Simulation summary

compound & symmetry & case & method & remark & calculated lowest direct bandgap [eV] & expt. \\
\hline
CsRbPtCl$_{6}$ & F$\bar{4}$3m & external pressure of 8 GPa & HSE06@PBE & - & 2.681 & - \\
WS$_{3}$ & P$\bar{4}$2$_{1}$m & - & HSE & - & 1.888 & - \\
SnSi$_{2}$ & C2/m & - & rSCAN & - & 0.793 & - \\
B$_{2}$Al$_{3}$As$_{4}$Sb & Cm & - & PBE0 & doubtful: the step to a band edge, which was taken from another method's bands, may not hold here & 0.476 & - \\
Ga$_{4}$P$_{3}$As & Pmm2 & - & GW (G₀W₀@PBE) & - & 1.931 & - \\
Sc4Al3N7 & Immm & -2.4% biaxial strain in the (001) plane & GGA-PBEsol & - & 0.358 & - \\
GeZrO$_{4}$ & Cmmm & - & PBEsol0 & - & 3.772 & - \\
Mg$_{4}$ZnCdO$_{6}$ & Pm & -0.5% isotropic strain within the (001) plane & GGA-PBEsol & - & 2.447 & - \\
InPO4 & P3121 & +1.5% shear strain between [1-100] and [11-20] & GGA-PBEsol & - & 3.249 & - \\
Pb$_{2}$WTeO$_{8}$ & I$\bar{4}$ & using the Ba$_{2}$WTeO$_{8}$ cell parameters & GGA-PBEsol & - & 2.604 & - \\
M'-type YTaO$_{4}$ & - & biaxially strained by +2.4% in the (010) plane, cell otherwise fixed & HSE06@PBE & - & 6.274 & unstrained YTaO4 (C2/c): band gap = 5.0 eV (transmittance) \\
MgZn$_{7}$O$_{8}$ & Pm & uniaxially strained by +1.6% along [010], zero transverse strain & GGA-PBE & - & 0.947 & - \\
SiGe$_{7}$ & Pmm2 & - & LDA & - & 0.623 & - \\
rhombohedral BaTiO3 & R3m & -3% uniaxial strain along [0001] & rSCAN & - & 2.831 & unstrained BaTiO3 (tetragonal, P4mm): smallest direct gap = 3.13 eV (single crystal, 298 K, from k^2 extrapolation, optical absorption edge) \\
BaSrHfTiO$_{6}$ & Cm & under uniaxial strain of -2% in the [001] direction & GLLB-SC & - & 4.724 & - \\
Ba3HfTi2O9 & Pmm2 & - & PBE0 & - & 4.729 & - \\
GaScAl$_{2}$O$_{6}$ & R3 & +1.6% isotropic strain within the (11$\bar{2}$0) plane & GGA-PBE & - & 4.266 & - \\
Sn4Hf3GeN8 & Pm & - & GGA-PBE & - & 1.682 & - \\
wurtzite AlAs & P6$_{3}$mc & - & GGA-PBE & - & 1.696 & AlAs (zincblende, F-43m): smallest direct gap = 3.14 eV (300 K, transmission) \\
TiPb$_{3}$O$_{6}$ & P4/mmm & - & RPBE & - & 0.853 & - \\
PbSnO$_{3}$ & P4mm & - & PW91 & - & 2.150 & PbSnO3 (Fd-3m): band gap = 2.8 eV (powder, UV-vis diffuse reflectance) \\
Cd$_{3}$STe$_{2}$ & I$\bar{4}$m2 & +2% isotropic strain within the (100) plane & HSE & - & 1.156 & - \\
h-BN & - & biaxially strained by -1.5% in the (0001) plane, cell otherwise fixed & GGA-PBE & - & 3.663 & BN (hexagonal (h-BN), P63/mmc): smallest direct gap = 6.45 eV (film, doped, 300 K, photocurrent excitation spectroscopy) \\
rock-salt CaS & Fm-3m & - & GW (G₀W₀@PBE) & - & 5.031 & smallest direct gap = 5.34 eV (NaCl type, single crystal, 2 K, direct gap at X point) \\
BAlN$_{2}$ & P3m1 & - & WC & - & 5.130 & - \\
SnGeSe$_{2}$ & Pmc2$_{1}$ & +1% isotropic strain within the (001) plane & GW (G₀W₀@PBE) & - & 1.200 & - \\
KBe$_{2}$BO$_{3}$H$_{2}$ & R32 & - & HSE06@PBE & - & 6.317 & - \\
TiGe3O8 & Immm & - & HSE & - & 3.380 & - \\
Sn3S2Se4 & C2/m & +0.5% biaxial strain in the (100) plane & PBE0@PBE & - & 1.952 & - \\
GaAl$_{2}$BN$_{4}$ & Pm & external pressure of 3 GPa & AM05 & - & 3.372 & - \\
Al3GaN4 & Pm-3m & +1.5% biaxial strain in the (001) plane & GW (G₀W₀@PBEsol) & - & 3.290 & Al0.75Ga0.25N (alloy, wurtzite, P63mc): band gap = 5.25 eV (film, 300 K, deep-UV photoluminescence) \\
K$_{3}$NbO$_{8}$ & I$\bar{4}$2m & +2% isotropic strain within the (110) plane & HSE06@PBE & - & 5.278 & - \\